Calculated properties

Task: estimate the PET-OMat-S (machine-learned potential) result for ordered PbS0.8Te0.2 (No. 12).
Answer: Hill-averaged shear modulus GH 24.99 GPa, Hill-averaged Young's modulus 63.36 GPa, Poisson's ratio (Voigt–Reuss–Hill average) 0.268, polycrystalline longitudinal sound velocity 3.245 km/s, transverse elastic wave velocity in the polycrystal 1.827 km/s and elastic Debye temperature θD 197.8 K

Q: What does SevenNet-0+D3(BJ) (machine-learned potential) give for InGaSSe (No. 160)?
A: The Hill-averaged shear modulus GH is 14.13 GPa, the Hill-averaged Young's modulus is 37.01 GPa, the C11 is 72.95 GPa, the C12 is 30.62 GPa, the C13 is 13.60 GPa and the C33 is 44.79 GPa.

Task: estimate the GFN1-xTB (tight binding) result for ordered AgBr0.5Cl0.5 (No. 123).
Answer: Hill-averaged shear modulus GH 8.76 GPa, Hill-averaged Young's modulus 24.99 GPa, E_mix (ref. AgBr and AgCl, both Fm-3m) -3.246 meV per atom, Poisson's ratio (Voigt–Reuss–Hill average) 0.426, polycrystalline longitudinal sound velocity 3.409 km/s and transverse elastic wave velocity in the polycrystal 1.225 km/s

Q: What does PET-OMAD-S (machine-learned potential) give for Ta2Nb2CN3 (No. 35)?
A: The Hill-averaged shear modulus GH is 189.0 GPa, the Hill-averaged Young's modulus is 468.0 GPa, the ω_max(Γ) of the simulation cell is 633.0 cm⁻¹ and the E_mix (ref. TaNbN2 and TaNbC2, both Pmm2) is -46.43 meV per atom.

Task: estimate the MACE-MPA-0 (machine-learned potential) result for MgZnH4Se2O10 (No. 2).
Answer: Hill-averaged shear modulus GH 24.10 GPa, Hill-averaged Young's modulus 62.03 GPa, ω_max(Γ) of the simulation cell 3156 cm⁻¹, E_mix (ref. MgH2SeO5 and ZnH2SeO5, both C2/c) -0.940 meV per atom, Poisson's ratio (Voigt–Reuss–Hill average) 0.287 and polycrystalline longitudinal sound velocity 4.910 km/s

Task: estimate the PBEsol+D3 result for zinc-blende GaP.
Answer: Hill-averaged shear modulus GH 49.84 GPa, Hill-averaged Young's modulus 124.4 GPa, C11 128.7 GPa, C12 59.22 GPa, C44 63.49 GPa and Poisson's ratio (Voigt–Reuss–Hill average) 0.248
In the lab, it shows a shear modulus of 56.5 GPa, a Young's modulus of 140 GPa, a C11 of 140.5 GPa (298 K), a C12 of 62.03 GPa (zinc blende, 300 K), a C44 of 70.3 GPa (quoted from Yogurtcu et al. 1981) and a Poisson's ratio of 0.31 (single crystal).

Task: estimate the PET-OMAD-S+D3(BJ) (machine-learned potential) result for Sc2In3Al2N7 (scandium indium aluminum nitride) (No. 160).
Answer: Hill-averaged shear modulus GH 124.5 GPa, Hill-averaged Young's modulus 312.9 GPa, C11 392.2 GPa, C12 139.3 GPa, C13 108.9 GPa and C33 429.6 GPa

Task: estimate the RPBE result for Be3ZnSTeSe2 (Cm) (remark: doubtful).
Answer: Hill-averaged shear modulus GH 41.21 GPa, Hill-averaged Young's modulus 108.8 GPa and ω_max(Γ) of the simulation cell 753.2 cm⁻¹

Q: What does PBE give for Na2AgAs (sodium silver arsenide) (No. 63)?
A: The Hill-averaged shear modulus GH is 15.63 GPa, the Hill-averaged Young's modulus is 39.72 GPa, the Poisson's ratio (Voigt–Reuss–Hill average) is 0.271, the polycrystalline longitudinal sound velocity is 3.503 km/s, the transverse elastic wave velocity in the polycrystal is 1.964 km/s and the elastic Debye temperature θD is 227.4 K.

Task: estimate the SevenNet-l3i5+D3(BJ) (machine-learned potential) result for Hf4SeS7 (P3m1).
Answer: Hill-averaged shear modulus GH 27.01 GPa, Hill-averaged Young's modulus 66.63 GPa, ω_max(Γ) of the simulation cell 333.3 cm⁻¹ and E_mix (ref. HfS2 and HfSe2, both P-3m1) 2.625 meV per atom

Q: What does MACE-MPA-0 (machine-learned potential) give for MnFePtNi (P4mm)?
A: The Hill-averaged shear modulus GH is 80.74 GPa, the Hill-averaged Young's modulus is 210.4 GPa, the C11 is 274.2 GPa, the C12 is 75.21 GPa, the C13 is 165.8 GPa and the C33 is 277.7 GPa.

Q: What does PET-OMat-S (machine-learned potential) give for ordered Cs0.5Li0.5Cl (No. 129)?
A: The Hill-averaged shear modulus GH is 6.40 GPa, the Hill-averaged Young's modulus is 17.00 GPa, the C11 is 26.62 GPa, the C12 is 24.35 GPa, the C13 is 5.16 GPa and the C33 is 29.33 GPa.

Q: What does rVV10 give for NbWSe3Te (No. 156)?
A: The Hill-averaged shear modulus GH is 22.78 GPa, the Hill-averaged Young's modulus is 58.38 GPa, the C11 is 124.1 GPa, the C12 is 42.52 GPa, the C13 is 13.45 GPa and the C33 is 56.00 GPa.

Q: What does SevenNet-l3i5 (machine-learned potential) give for CoNiO3 (cobalt nickel oxide) (No. 161)?
A: The Hill-averaged shear modulus GH is 38.02 GPa, the Hill-averaged Young's modulus is 106.3 GPa, the ω_max(Γ) of the simulation cell is 388.7 cm⁻¹, the E_mix (ref. Ni2O3 and Co2O3, both R-3c) is -23.91 meV per atom, the Poisson's ratio (Voigt–Reuss–Hill average) is 0.398 and the polycrystalline longitudinal sound velocity is 6.135 km/s.

Task: estimate the PBEsol result for In2AlAs2Sb (No. 156).
Answer: Hill-averaged shear modulus GH 25.34 GPa, Hill-averaged Young's modulus 65.87 GPa, C11 91.62 GPa, C12 38.87 GPa and C13 31.77 GPa

Task: estimate the PET-MAD-S 1.6 (machine-learned potential) result for CsRb3Au4 (Im-3m).
Answer: Hill-averaged shear modulus GH 8.17 GPa, Hill-averaged Young's modulus 20.40 GPa, ω_max(Γ) of the simulation cell 85.10 cm⁻¹, E_mix (ref. CsAu and RbAu, both Pm-3m) 5.215 meV per atom, Poisson's ratio (Voigt–Reuss–Hill average) 0.248 and polycrystalline longitudinal sound velocity 1.871 km/s

Q: What does MACE-MPA-0 (machine-learned potential) give for Si3GeC2O2S2 (No. 1)?
A: The Hill-averaged shear modulus GH is 35.41 GPa, the Hill-averaged Young's modulus is 83.90 GPa, the ω_max(Γ) of the simulation cell is 846.4 cm⁻¹, the E_mix (ref. Ge2COS and Si2COS, both Cc) is -4.521 meV per atom, the Poisson's ratio (Voigt–Reuss–Hill average) is 0.185 and the polycrystalline longitudinal sound velocity is 5.752 km/s.

Q: What does PET-MAD-S 1.6+D3(BJ) (machine-learned potential) give for zinc-blende AlAs?
A: The Hill-averaged shear modulus GH is 40.03 GPa, the Hill-averaged Young's modulus is 100.9 GPa, the C11 is 105.3 GPa, the C12 is 52.57 GPa, the C44 is 52.94 GPa and the Poisson's ratio (Voigt–Reuss–Hill average) is 0.260.
As measured, it has a shear modulus of 44 GPa, a Young's modulus of 116 GPa, a C11 of 119.9 GPa (zincblende), a C12 of 57 GPa (zincblende, 298 K), a C44 of 59.9 GPa (zinc blende, 77 K) and a Poisson's ratio of 0.26 (zincblende).

Q: What does SevenNet-0 (machine-learned potential) give for La2NbCrGe6 (lanthanum niobium chromium germanide) (No. 164)?
A: The Hill-averaged shear modulus GH is 34.31 GPa, the Hill-averaged Young's modulus is 91.53 GPa, the ω_max(Γ) of the simulation cell is 285.0 cm⁻¹, the E_mix (ref. LaCrGe3 and LaNbGe3, both P63/mmc) is -7.072 meV per atom, the Poisson's ratio (Voigt–Reuss–Hill average) is 0.334 and the polycrystalline longitudinal sound velocity is 4.409 km/s.

Task: estimate the PET-OMat-S (machine-learned potential) result for IrCo2Ni intermetallic (No. 11).
Answer: Hill-averaged shear modulus GH 108.7 GPa, Hill-averaged Young's modulus 276.5 GPa, Poisson's ratio (Voigt–Reuss–Hill average) 0.272, polycrystalline longitudinal sound velocity 5.197 km/s, transverse elastic wave velocity in the polycrystal 2.910 km/s and elastic Debye temperature θD 422.1 K

Q: What does WC give for K2TaBiO6 (potassium tantalum bismuth oxide) (No. 225)?
A: The Hill-averaged shear modulus GH is 97.42 GPa, the Hill-averaged Young's modulus is 234.1 GPa, the ω_max(Γ) of the simulation cell is 805.0 cm⁻¹, the Poisson's ratio (Voigt–Reuss–Hill average) is 0.201, the polycrystalline longitudinal sound velocity is 6.196 km/s and the transverse elastic wave velocity in the polycrystal is 3.789 km/s.

Task: estimate the PET-OMat-S (machine-learned potential) result for Cd5SSe2Te2 (No. 8).
Answer: Hill-averaged shear modulus GH 14.97 GPa, Hill-averaged Young's modulus 40.07 GPa, ω_max(Γ) of the simulation cell 245.9 cm⁻¹, Poisson's ratio (Voigt–Reuss–Hill average) 0.338, polycrystalline longitudinal sound velocity 3.394 km/s and transverse elastic wave velocity in the polycrystal 1.679 km/s

Q: What does MACE-MPA-0 (machine-learned potential) give for Lu2TaNbO8 (lutetium tantalum niobium oxide) (No. 71)?
A: The Hill-averaged shear modulus GH is 81.92 GPa, the Hill-averaged Young's modulus is 213.0 GPa, the ω_max(Γ) of the simulation cell is 773.0 cm⁻¹, the Poisson's ratio (Voigt–Reuss–Hill average) is 0.300, the polycrystalline longitudinal sound velocity is 5.992 km/s and the transverse elastic wave velocity in the polycrystal is 3.203 km/s.

Task: estimate the EAM (force field) result for CoNiPt2 intermetallic (No. 139).
Answer: Hill-averaged shear modulus GH 60.86 GPa, Hill-averaged Young's modulus 167.4 GPa, ω_max(Γ) of the simulation cell 245.1 cm⁻¹, E_mix (ref. CoPt and NiPt, both P4/mmm) 0.965 meV per atom, Poisson's ratio (Voigt–Reuss–Hill average) 0.375 and polycrystalline longitudinal sound velocity 4.293 km/s